First-principles data

Within PBE+D3(BJ), c-BP (uniaxially strained by -1.5% along [111]) (remark: without LO-TO splitting) is found to have a top optical phonon of 843 cm-1. Experiment gives unstrained BP (zinc blende, F-43m) a highest zone-centre phonon of 794 cm⁻¹ (300 K, Raman scattering).

Within r2SCAN, Al1 Ga5 N6 (space group #156) (-1.2% (10-10) biaxial strain) (remark: without LO-TO splitting) is found to have a top optical phonon of 814 cm-1.

Within PBEsol, Cd1 Te2 Zn1 (space group #115) (uniaxially strained by -1.5% along [100]) (remark: without LO-TO splitting) is found to have a top optical phonon of 175 cm-1.

Ge3 Si2 Sn3 (space group #156) was studied in LDA (remark: without LO-TO splitting), where its top optical phonon equals 383 cm-1.